ordered InP0.5As0.5 (space group P-4m2) by optB88-vdW -> volume 28.3 Å³ per atom
TiWVC2 (space group R3m), +1.2% biaxial strain in the (0001) plane by PET-MAD-S 1.6 (machine-learned potential) -> volume 11.3 Å³ per atom
MgZn2O3 (space group Cm), +1.2% biaxial strain in the (100) plane by r²SCAN -> volume 12.0 Å³ per atom
YPt3B (space group Pm-3m) by PET-OMat-S (machine-learned potential) -> volume 16.3 Å³ per atom
Mn2SiB (space group Pmn21) by PBEsol -> volume 10.0 Å³ per atom
Ba3Cd2As4 (space group C2/m) by CHGNet 0.3.0+D3(BJ) (machine-learned potential) -> volume 29.1 Å³ per atom [experiment: volume 29.56 Å³/atom (296 K, diffraction)]
PbSi9 (space group I-4m2) by LDA -> volume 20.9 Å³ per atom
MnB2 (space group P6/mmm), +1.5% biaxial strain in the (0001) plane by PBEsol -> volume 7.6 Å³ per atom [experiment: unstrained MnB2 (P6/mmm): volume 7.92 Å³/atom (diffraction)]